First-principles data

formula	symmetry	functional	result	experimental value
Y$_2$Pd$_3$Te$_3$	Cc	r2SCAN+rVV10	bulk modulus B$_0$ 74 GPa	-
RbCo$_2$F$_6$	F-43m	HSE06	largest atomic magnetic moment 3.22 Bohr magnetons; μ$_{0M}$ 0.00 T	-
BaCoN	P6$_3$/mmc	r2SCAN	average volume per atom 24.1 Å³ per atom	-
TiF$_2$	Fm-3m	a test of r2SCAN+U's magnetic order (no splitting calculated)	HSE06 mean altermagnetic band splitting 0.000 eV	-
CsInTe2	C2/c	r2SCAN+rVV10	crystallographic density D$_x$ 4.87 g/cm3; cohesive energy (E$_{coh}$) 2.99 eV atom⁻¹	-
YFeO$_3$	R3c	r2SCAN	computed minimum direct band gap 2.09 eV	YFeO3 (Pnma): band gap 2.58 eV
gamma''-FeN	-	PBEsol	net spin moment 0.00 μB/atom	-
TlOF	Pbcm	HSE06	computed band gap 0.64 eV	-
PdSnBr$_6$	R3	rev-vdW-DF2	average volume per atom 30.4 Å³ per atom	-
Yb$_7$Pb$_3$O$_2$	I4/mmm	r2SCAN	net spin moment 0.12 μB/atom	-
Tl$_3$Co$_4$F$_{13}$	I4/mmm	r2SCAN	E$_{form}$ -2.09 eV atom⁻¹	-
Ru2NdSi2	I4/mmm, no. 139	r2SCAN	average volume per atom 17.3 Å³ per atom	volume 17.12 Å³/atom (diffraction)